r2SCAN run on Ir1 O4 Rh1 (space group P21/c) finished: energy relative to the most stable decomposition products = 6 meV per atom, DOS at EF = 0.53 per eV per atom
r2SCAN+rVV10 run on C4 O5 Ti1 (space group P1) finished: volume per atom = 11.3 Å^3/atom
r2SCAN run on SmPaN2 (space group R-3m) (remark: 4f moments left out) finished: magnetization M = 0.00 μB per atom
r2SCAN run on BaMg2Ag2 (space group I4/mmm) finished: volume per atom = 26.6 Å^3/atom
rev-vdW-DF2 run on dibismuth triselenide (Bi2Se3) (space group Imm2) finished: D_calc = 7.13 g/cm³ [experimental value: Bi2Se3 (trigonal, R-3m): density 7.4 g/cm³]
r2SCAN+rVV10 with independent particles and r2SCAN+rVV10's gap, where absorption reaches 1 per μm run on In1 Na1 Te2 (space group I4/mcm) (remark: by direct transitions alone, 0.99 eV above the indirect gap) finished: photon energy at which the absorption coefficient reaches 1 μm⁻¹ = 1.94 eV
r2SCAN run on Ba2 O3 Rb2 (space group I213) finished: magnetization M = 0.00 μB per atom
r2SCAN run on PmCuOSe (space group P4/nmm) (remark: 4f levels left out) finished: calculated bandgap energy = 1.84 eV
r2SCAN+rVV10 run on Ag1 Se1 Tl1 (space group F-43m) finished: formation energy from the elements = -0.16 eV atom⁻¹ [experimental value: Ag1 Se1 Tl1 (Pnma): formation enthalpy -74.3 kJ/mol (298 K, EMF)]
r2SCAN, of the electrons alone, at long wavelengths run on F6 Rb3 Tl1 (space group I4/mmm) finished: refractive index = 1.430, birefringence δ = 0.014
HSE06 run on As2 Ba2 Hg1 (space group Ibam) finished: calculated lowest direct bandgap = 1.06 eV
r2SCAN+D4 run on LiI·H2O (space group Pmma) finished: magnetization M = 0.00 μB per atom
PBE run on Cd1 Pb6 Sr1 (space group Fm-3m) finished: D_calc = 9.53 g/cm³, energy relative to the most stable decomposition products = 52 meV per atom, atomisation energy per atom = 2.64 eV atom⁻¹, DOS at EF = 0.32 per eV per atom
r2SCAN, of the electrons alone, at long wavelengths run on Na5 Nb7 O24 Sr4 (space group R3) finished: refractive index = 2.113, birefringence δ = 0.100
r2SCAN run on Co2 In1 Sc2 (space group P4/mbm) finished: D_calc = 6.17 g/cm³, energy relative to the most stable decomposition products = 97 meV per atom, atomisation energy per atom = 4.28 eV atom⁻¹, DOS at EF = 0.78 per eV per atom
the Bethe-Salpeter equation (on r2SCAN's bands) run on RbKH2 (space group R-3m) finished: lowest singlet exciton binding energy from the Bethe–Salpeter equation = 0.940 eV, energy of the first bright exciton relative to the lowest singlet exciton = 0.000 meV, splitting between the lowest singlet and the first non-dark singlet = 0.000 meV, exciton singlet–triplet splitting = 382.6 meV
r2SCAN run on Ga3 N3 Na4 (space group P3m1) finished: largest atomic magnetic moment = 0.10 Bohr magnetons, saturation magnetization = 0.02 T, Fermi-level spin polarization magnitude = 6 %
r2SCAN+rVV10 run on Na3 Nb5 O15 Rb2 (space group R3c) finished: volume per atom = 12.6 Å^3/atom
PBEsol run on Sr2Zn3 (space group Immm) finished: D_calc = 4.90 g/cm³, DOS at EF = 0.51 per eV per atom
r2SCAN run on Y2RhIn8 (space group P4/mmm) finished: magnetization M = 0.00 μB per atom
r2SCAN+rVV10 run on Hg1 Rb6 Se4 (space group P63mc) finished: volume per atom = 36.7 Å^3/atom
r2SCAN with spin-orbit coupling run on C1 I2 Lu2 (space group P-3m1) finished: r2SCAN spin splitting at the valence band maximum = 0.000 meV, r2SCAN Rashba coefficient αR at the valence band maximum = 0.00 eV Å, r2SCAN spin splitting at the conduction band minimum = 0.000 meV, Rashba coupling strength αR at the bottom of the conduction band in r2SCAN = 0.00 eV Å, valley splitting at the valence band maximum (r2SCAN) = 0.000 meV
r2SCAN run on O3 Pb1 Ra1 (space group Pm-3m) finished: calculated bandgap energy = 0.00 eV
r2SCAN, of the electrons alone, at long wavelengths run on sodium tetrafluoroaurate(III) (NaAuF4) (space group I4/mcm) finished: refractive index = 1.575, birefringence δ = 0.046
r2SCAN+rVV10 run on lithium hexafluorostannate (Li2SnF6) (space group P-31m) (remark: without LO-TO splitting) finished: highest phonon wavenumber at q = 0 (without LO–TO splitting) = 578 cm⁻¹
r2SCAN+rVV10 run on sodium stannite (Na2SnO2) (space group P21/c) finished: formation energy from the elements = -1.61 eV atom⁻¹
PBEsol run on YScP (space group Pnma) finished: volume per atom = 20.1 Å^3/atom
LDA run on cuprous tetrachloroaluminate (CuAlCl4) (space group P-42c) finished: attenuation length at a wavelength of 30.4 nm from time-dependent DFT = 128.7 nm, attenuation length at a wavelength of 58.4 nm from time-dependent DFT = 10.7 nm, reflectivity at 30.4 nm (TDDFT) = 0.29 %, reflectivity at 58.4 nm (TDDFT) = 7.8 %, α⁻¹(30.4 nm)/α⁻¹(58.4 nm) = 12.0
r2SCAN run on Al1 Ca1 Mg1 (space group P-62m) finished: magnetization M = 0.00 μB per atom
a constant relaxation time in r2SCAN with spin-orbit coupling run on O4 Pt1 U1 (space group Immm), temperature: 600, doping: 20 finished: CRTA Seebeck coefficient α at an n-type carrier density of 10²⁰ cm⁻³ and 600 K = -435 uV/K, Seebeck coefficient at 600 K and a hole concentration of 10²⁰ cm⁻³ in the constant relaxation time approximation = 294 uV/K
PBE run on Fe3 Ga1 Rh2 (space group P-3m1) finished: spin polarization P of the electric current (P < 0 for minority spin) = 78 %, difference in squared plasma frequency (majority spin minus minority spin) = 12.3 eV²
r2SCAN run on potassium scandium double molybdate (KScMo2O8) (space group P-3m1) (remark: without LO-TO splitting) finished: highest phonon wavenumber at q = 0 (without LO–TO splitting) = 986 cm⁻¹